DFT results

## PdNiSe$_2$ (Pnnm, #58)
MS-B86bl results
density of states N(E) averaged over approximately E$_F$ ± 0.2 eV: 0.510 states/eV per atom

## FeNb$_6$Sb$_2$ (P-62m, #189), at the lattice parameters of Zr$_6$FeSb$_2$
r2SCAN-L results
density of states N(E) averaged over approximately E$_F$ ± 0.2 eV: 0.932 states/eV per atom

## pyrite-type PbO$_2$, +3% uniaxial strain parallel to [001]
r2SCAN results
crystallographic density D$_x$: 10.12 g/cc
nearest-neighbor distance averaged over all atoms: 2.181 Å
shortest O–neighbor distance in the first coordination shell: 2.181 Å
longest O–neighbour distance in the first coordination sphere: 2.232 Å
average transverse strain: -0.996 %
measured: unstrained PbO2 (P42/mnm): density 9640 kg/m³ (298 K)

## AlCu$_6$Pt (P-6m2, #187), at the lattice parameters of PtCu$_6$In
r2SCAN results
remark: doubtful
density of states N(E) averaged over approximately E$_F$ ± 0.2 eV: 0.342 states/eV per atom

## NaLiCa2Br6 (R3)
PBEsol results
mean atomic volume: 28.7 A^3/atom

## NiMn$_5$ (Amm2, #38), under uniaxial strain of +3% in the [010] direction, other dimensions fixed
r2SCAN results
density of states N(E) averaged over approximately E$_F$ ± 0.2 eV: 1.293 states/eV per atom
strain energy E$_s$: 11.89 meV per atom
uniaxial stress (tension positive): 11.91 GPa

## Ni$_2$BC (Pm, #6)
PBEsol results
theoretical bandgap energy: 0.00 eV

## TlRh$_2$Nb$_2$Sb (I-42d, #122)
PET-OMAD-S (machine-learned potential) results
remark: without LO-TO splitting
ω$_{max}$(Γ): 237 cm-1

## AlTlCu$_2$Se$_4$ (Ama2, #40)
LDA results
remark: doubtful: it includes the strain energy of another functional's geometry
ΔE$_f$: -0.32 eV per atom

## AlGa$_6$AsSb$_6$ (R3m, #160), under an applied pressure of 1 GPa
PET-OMAD-S (machine-learned potential) results
mean atomic volume: 27.2 A^3/atom

## KYSiSe2S2 (P21)
HSEsol results
theoretical bandgap energy: 3.39 eV

## In4Bi3PS4 (Cm)
PET-OMAD-S (machine-learned potential) results
mean atomic volume: 26.9 A^3/atom

## TiAlSe3 (Pnma)
SevenNet-0 (machine-learned potential) results
lowest zone-centre optic mode frequency (negative when imaginary): -50.26 cm-1

## Co$_2$Fe$_7$ (P-3m1, #164), biaxial ε$_∥$ = +1%, (0001) plane
EAM (force field) results
strain energy E$_s$: 2.721 meV per atom
mean in-plane stress σ$_∥$ (positive = tensile): 3.704 GPa

## Fe$_3$Se$_4$ (C2/m, #12), -3% uniaxial strain parallel to [100]
PBEsol results
total magnetic moment per atom: 0.00 μB/atom
measured: unstrained Fe3Se4 (C2/m): saturation moment per atom 0.1286 μB (powder, experimental value quoted from Lambert-Andron 1969)

## AlGa$_2$N$_2$As (P6$_3$mc, #186)
r2SCAN+rVV10 results
mean atomic volume: 15.3 A^3/atom

## SnAlRu$_3$Y (P6$_3$/mmc, #194)
r2SCAN results
density of states N(E) averaged over approximately E$_F$ ± 0.4 eV: 1.045 states/eV per atom

## HgCd$_2$MgTe$_4$ (P3m1, #156)
HSE06 results
compression modulus: 39 GPa

## Al$_3$Ni$_2$Co (P-3m1, #164)
vdW-DF-cx+SOC results
density of states N(E) averaged over approximately E$_F$ ± 0.2 eV: 0.645 states/eV per atom

## Y$_4$Po$_3$Te (Pm-3m, #221)
MS2 results
mean atomic volume: 30.3 A^3/atom

## SbAlPAs (Cm)
PET-OMat-S+D3(BJ) (machine-learned potential) results
mean atomic volume: 23.5 A^3/atom

## C$_3$H$_{20}$N$_4$S$_{10}$ (Fmm2, #42), under an applied pressure of 1 GPa
rVV10 results
theoretical minimum direct energy gap: 1.465 eV

## Sn2SeTe (Pmn21), +2.4% uniaxial strain along [100], other dimensions held
TASK results
electron effective mass m*: 0.24 m_e

## C$_4$H$_3$N$_3$ (Pc, #7), under uniaxial strain of +4.5% in the [001] direction, other dimensions fixed
LDA results
theoretical minimum direct energy gap: 4.417 eV